DFT results

With PET-MAD-S 1.6 (machine-learned potential), we obtain for the (11-20) surface of 9R-ZnS in R3m (7.6 Å film) a surface energy of 0.51 J/m².

Calculations on Heusler compound CrRu2Si with GGA-PBE (remark: not the ground state) yield a density of states within about 0.2 eV of the Fermi level of 0.239 states/eV per atom, a mean Fermi velocity of 1.234 10⁵ m/s, a spin polarisation near the Fermi level of 94.17 % and a largest spin moment on one atom of 2.061 μB.

With r²SCAN, we obtain for Hf2ZrAl in Pmm2 (remark: doubtful: it includes the strain energy of another functional's geometry) a formation energy of -0.15 eV per atom.

With HSE06@PBE, we obtain for tetragonal InGaAl2N4 in I-4 a calculated smallest direct gap of 3.103 eV.

Calculations on AgAu in P4/mmm with PET-OMAD-S (machine-learned potential) yield a bulk modulus of 135 GPa.

With GGA-PBEsol, we obtain for neutral silver on the aluminum site (AgAl) (next to 4 Ag and 8 Al) in orthorhombic AgAl3 in Cmmm (32-atom cell, Ag-rich) a formation energy of -0.18 eV.

Calculations on the neutral calcium self-interstitial (Ca_i) in hexagonal CaAgP in P-62m (27-atom cell, from the pure elements) with GGA-PBE yield a formation energy of 4.39 eV.

Calculations on tetragonal TlInSe2 in I4/mcm with GGA-PBEsol yield a volume of 27.0 Å³ per atom. As measured, it has a volume of 27.90 Å³/atom (diffraction).

With GGA-PBE, we obtain for a (001)-cut slab of Co2Ni2Cu (about 12 Å thick (on the ordered crystal's own axes)) a net magnetic moment of 0.91 μB per atom.

With GGA-PBEsol, we obtain for tetragonal LaBC in I4mm a density of states within about 0.2 eV of the Fermi level of 0.564 states/eV per atom and a mean Fermi velocity of 3.124 10⁵ m/s.

With r²SCAN, we obtain for the γ-TiAl (110) surface in P4/mmm (8.0 Å film) a surface energy of 1.81 J/m².

With HSEsol, we obtain for hexagonal ordered InTe0.5Se0.5 in P6_3mc a calculated widest gap near the Fermi level of 0.803 eV and a calculated gap between filled and empty levels of 0.803 eV.

Calculations on a neutral hydrogen interstitial defect (H_i) in trigonal ordered Si0.5Ge0.5 in P3m1 (32-atom cell) with GGA-PBE yield a calculated gap between filled and empty levels of 0.000 eV.

With revTPSS, we obtain for substitutional tin on the aluminum site (SnAl) (site 1 of 3) in triclinic ordered Ga0.5Al0.5As in P1 (1 in 6) (remark: doubtful: it includes the strain energy of another functional's geometry) a substitution energy of 1.67 eV.

With GGA-PBEsol, we obtain for the orthorhombic In3NAs2 (100) surface in Imm2 (8.1 Å film) an ionization potential of 5.09 eV.

Calculations on rhombohedral LiBiO3 in R-3 with vdW-DF-cx yield a formation energy of -1.25 eV per atom.

Calculations on cubic Li4Zn4As3P in P-43m with PET-OMat-S (machine-learned potential) yield a transverse speed of sound in a polycrystal of 3.371 km/s and an elastic Debye temperature of 428.8 K.

With rVV10, we obtain for a neutral Te vacancy (site 2 of 3) in Mo2SeTe3 in P3m1 (24-atom cell, from the pure elements) a formation energy of 2.60 eV.

With GGA-PBE, we obtain for the (11-20) surface of GaAl4PAs4 in R3m (8.0 Å film) a mean distance to the nearest neighbour of 2.428 Å, a distance between the film's outermost nuclei of 6.638 Å and a shortest distance between two atoms of 2.336 Å.

Calculations on the tetragonal Ni2Cu3 (110) surface in I4/mmm (5.3 Å film) with GGA-PBEsol yield a mean distance to the nearest neighbour of 2.449 Å, a distance between the film's outermost nuclei of 3.520 Å and a shortest distance between two atoms of 2.430 Å.

With PBE+D3(BJ), we obtain for a two-dimensional crystal of hexagonal ordered In0.5Ga0.5Se in P6_3mc (2 layers) a mean distance to the nearest neighbour of 2.571 Å, a height between the outermost atoms of 13.33 Å and a mean spacing of the layers of 8.210 Å.

Calculations on monoclinic ScInAl2O6 in Cm with MACE-MPA-0 (machine-learned potential) yield a highest zone-centre vibration of the computed cell of 712.5 cm⁻¹.

Calculations on the cubic Si2C (001) surface in Fd-3m (6.1 Å film) with GGA-PBEsol yield a surface energy of 0.92 J/m².

With r²SCAN, we obtain for the orthorhombic TiPtSi2 (100) surface in Pmn2_1 (4.0 Å film) a density of states within about 0.2 eV of the Fermi level of 0.507 states/eV per atom.